Calculated properties

Formula, Space group, System, Functional, Volume per atom [Å^3/atom], observed
KCoV₂O₇, "P2/c, #13", -, PBE+U, 12.3, -
Sn3GeSi2N8, Pm, -, DFT (r2SCAN), 13.5, -
LiMgCrF₆, "P321, #150", -, PBE+U, 11.1, -
Nb₂RuFe, "P4/mmm, #123", -, DFT (PBEsol), 14.8, -
TaNb₂CN₂, "P-6m2, #187", -, DFT (PBEsol), 10.8, -
Pd₄Au₃Ag₂Sn₃, "P-3m1, #164", -, DFT (PBEsol), 17.1, -
A15 V3Si, Pm-3n, -, DFT (PBEsol), 12.6, volume 13.03 Å³/atom (diffraction)
MnInAl, Fmmm, -0.8% biaxial strain in the (010) plane, PET-OMat-S (machine-learned potential), 18.2, -
Ti₃MoSi₃Ge, "Pmm2, #25", -2.4% (001) biaxial strain, PET-MAD-S 1.6 (machine-learned potential), 14.4, -
MgGeN2, R3m, -, DFT (PBEsol), 12.0, -
Pb2SiSe4, P21/c, +1.5% biaxial strain in the (001) plane, DFT (PBEsol), 28.3, unstrained Pb2SiSe4 (P21/c): volume 27.97 Å³/atom (diffraction)
HfSi₂, "Fm-3m, #225", -, DFT (r2SCAN), 20.2, HfSi2 (Cmcm): volume 16.23 Å³/atom (diffraction)